Computed values

Pd3IrNb4Si4 (Pm, no. 6), Ta_{Nb} (site 3 of 4), substituted fraction x = 1/8 by PBEsol → density of states within about 0.4 eV of the Fermi level 0.527 states/eV per atom
GaCdSbSe (R3m, no. 160), S_{Sb}, substituted fraction x = 1/13 by PBEsol → theoretical gap between filled and empty levels 0.000 eV
Zn4Zr5Sc(110) (P4/mmm, no. 123), 4.6 Å thin film by HSE06 → theoretical band gap 0.00 eV
Zn10STe9 (P1, no. 1) by HSE06 → theoretical widest gap near the Fermi level 1.711 eV, theoretical gap between filled and empty levels 1.711 eV
chalcopyrite ZnSiAs2, Hf_{Zn}, 10% Hf doping by PBEsol → theoretical widest gap near the Fermi level 0.776 eV, theoretical gap between filled and empty levels 0.000 eV; vs lab value: undoped ZnSiAs2 (I-42d): band gap 1.7 eV
Sn6V6La (P6/mmm, no. 191) by r2SCAN → bulk modulus 125 GPa
AlZnCuPd (P4mm, no. 99), Vac_{Cu}^×, 32-atom supercell, referenced to the pure elements by r2SCAN → formation energy 0.58 eV
VP4 (C2/c, no. 15) by PBEsol → density of states within about 0.4 eV of the Fermi level 0.439 states/eV per atom